First-principles data

Q: What does DFT-r2SCAN give for a W_Sn center in hexagonal Sn1 Ti2 in No. 194 (substituted fraction x = 1/12) (remark: doubtful)?
A: The ΔE_sub is 1.50 eV.

Task: estimate the HISS+SOC result for Sc6P2As3Sb in C2/m.
Answer: average DOS within approximately ±0.4 eV of the Fermi level 0.075 states/eV per atom

Q: What does DFT (LDA) give for hexagonal La1 Ni1 P2 Sc1 in No. 186 (remark: doubtful: the average over energy may be far from the value at the Fermi level itself, and can even change the other way)?
A: The average DOS within approximately ±0.4 eV of the Fermi level is 0.272 states/eV per atom.

Task: estimate the MACE-MPA-0+D3(BJ) (machine-learned potential) result for ScBi2InO6 in R3.
Answer: elastic stiffness coefficient c44 42.90 GPa and Poisson's ratio from the Hill-averaged bulk and shear moduli 0.327

Task: estimate the AM05 result for ScGaSi2O7 in C2.
Answer: electron effective mass m* 0.68 m_0

Task: estimate the DFT-HSE06 result for a Nb_Ti center (3-fold site) in trigonal C2 Ti1 W1 in No. 157 (substituted fraction x = 1/9).
Answer: ΔE_sub -0.14 eV

Q: What does r2SCAN+D3(BJ) give for an As_Se center in a sheet of Ge1 S1 Se1 (doped with 8.33% arsenic) (remark: doubtful)?
A: The electron work function is 4.41 eV.

Q: What does MS-PBEl give for orthorhombic N1 Sc1 Ti1 in No. 62?
A: The average DOS within approximately ±0.4 eV of the Fermi level is 0.722 states/eV per atom.

Task: estimate the DFT (LDA) result for a H_i (q = 0) center in monoclinic Mo2 S3 Te1 in No. 10 (24-atom supercell, elemental reference states) (remark: doubtful: it includes the strain energy of another functional's geometry).
Answer: energy of formation 0.90 eV

Q: What does DFT-PBEsol give for the (11-20) surface of RuCo2PtAl4 in R-3m (4.1 Å film)?
A: The average DOS within approximately ±0.2 eV of the Fermi level is 1.155 states/eV per atom, the spin polarization near EF is -46.91 % and the highest spin moment of any atom is 0.701 μB.

Q: What does DFT-r2SCAN give for orthorhombic Ge1 Si3 W2 in No. 38?
A: The average DOS within approximately ±0.4 eV of the Fermi level is 0.328 states/eV per atom.

Q: What does MACE-MPA-0 (machine-learned potential) give for tetragonal O4 V1 W1 in No. 113 (remark: doubtful: it relaxed to a cell whose proportions differ from the given one's by over 8%)?
A: The elastic stiffness coefficient c44 is 75.02 GPa, the Poisson's ratio from the Hill-averaged bulk and shear moduli is 0.321, the polycrystalline longitudinal sound velocity is 6.278 km/s, the isotropic aggregate VS is 3.223 km/s and the Debye temperature (elastic) is 475.8 K.

Task: estimate the DFT-HSE06 result for orthorhombic Ba3 Ga2 Ge2 in No. 71 (remark: doubtful: it includes the strain energy of another functional's geometry).
Answer: formation energy from the elements -0.62 eV/atom

Q: What does DFT-HSE06 give for cubic Ga1 Mn1 Ni1 Rh1(110) in No. 216 (t_film = 4.2 Å) (remark: doubtful: it includes the strain energy of another functional's geometry)?
A: The γ_surf is 1.65 J m⁻².

Q: What does DFT-r2SCAN give for trigonal Fe1 Hg3 Se9 Zn5 in No. 143 (distant pair) (remark: doubtful)?
A: The defect–defect interaction energy (negative if attractive) is 0.095 eV.

Task: estimate the mTASK result for a Hf_Al center in cubic Al1 Sb1 in No. 216 (substituted fraction x = 1/27).
Answer: calculated max. energy gap near EF 1.282 eV and calculated occupied-unoccupied gap 0.000 eV
As measured, undoped Al1 Sb1 (F-43m) has a band gap of 1.6 eV.

Task: estimate the DFT (LDA) result for tetragonal Hf2 Si1(100) in No. 140 (t_film = 6.5 Å).
Answer: average DOS within approximately ±0.2 eV of the Fermi level 0.812 states/eV per atom

Task: estimate the BLYP result for orthorhombic Ni1 Pt2 Ta1(100) in No. 59 (t_film = 8.8 Å).
Answer: electron work function 4.47 eV

Task: estimate the HISS result for cubic Fe1 Si1(110) in No. 221 (t_film = 17.4 Å).
Answer: average DOS within approximately ±0.2 eV of the Fermi level 0.145 states/eV per atom

Q: What does vdW-DF2 give for Sn substituting for Bi (site 2 of 2) in GeBi4Se7 in P-3m1 (1 in 12) (remark: doubtful: the moment doesn't fit the electron count, so bands are partly filled on this k-mesh)?
A: The total spin moment per cell is 0.821 μB and the highest spin moment of any atom is 0.140 μB.

Q: What does DFT-HSE06 give for monoclinic Cu2 Hf1 Se3 in No. 11?
A: The calculated electronic band gap is 1.28 eV.

Task: estimate the DFT-HSE06 result for a Cu_i (q = 0) center in orthorhombic Cs2 Pd1 Se1 Te1 in No. 44 (35-atom supercell, elemental reference states) (remark: doubtful: it includes the strain energy of another functional's geometry).
Answer: energy of formation 1.96 eV

Q: What does HSE12s give for a neutral Sc interstitial in Sc5Pd2As in Fmmm (32-atom cell)?
A: The average DOS within approximately ±0.4 eV of the Fermi level is 0.607 states/eV per atom.

Task: estimate the DFT-PBEsol result for a Hf_i (q = 0) center in tetragonal C5 Hf4 Zr1 in No. 139 (simulation box of 50 atoms).
Answer: average DOS within approximately ±0.4 eV of the Fermi level 0.178 states/eV per atom

Task: estimate the DFT-r2SCAN result for a Na_Cu center (site 1 of 2) in kesterite-type Cu2ZnGeS4 (substituted fraction x = 1/10).
Answer: ΔE_sub -0.98 eV

Q: What does HISS give for orthorhombic As1 Ca1 Li1(001) in No. 62 (t_film = 3.9 Å)?
A: The calculated direct band gap is 1.562 eV.

Task: estimate the DFT-HSE06 result for a Cs_Rb center in monoclinic B1 Rb1 S3 in No. 14 (substituted fraction x = 1/8).
Answer: calculated max. energy gap near EF 3.500 eV and calculated occupied-unoccupied gap 3.500 eV

Q: What does r2SCAN+D3(BJ) give for tetragonal Au1 La2 Rh2(100) in No. 127 (t_film = 7.4 Å)?
A: The electron work function is 2.53 eV.

Task: estimate the v2-sregTM result for orthorhombic Sb1 Sc2 Se1(001) in No. 59 (t_film = 6.9 Å).
Answer: average DOS within approximately ±0.2 eV of the Fermi level 0.547 states/eV per atom

Q: What does r2SCAN+rVV10 give for a Ru_Ge center in pyrochlore In2Ge2O7 (substituted fraction x = 1/8) (remark: doubtful: differences from other cells or methods may come from unequal k-meshes, smearings or other settings)?
A: The highest spin moment of any atom is 1.317 μB.

Task: estimate the MACE-MPA-0 (machine-learned potential) result for scotlandite (PbSO3).
Answer: formation energy from the elements -1.46 eV/atom
When PbSO3 (phase not stated) is measured, the formation enthalpy is -669.9 kJ/mol (298 K).

Task: estimate the DFT (LDA) result for a H_i (q = 0) center in monoclinic F4 Ge2 O1 in No. 9 (simulation box of 28 atoms).
Answer: total spin moment per cell 1 μB and highest spin moment of any atom 0.681 μB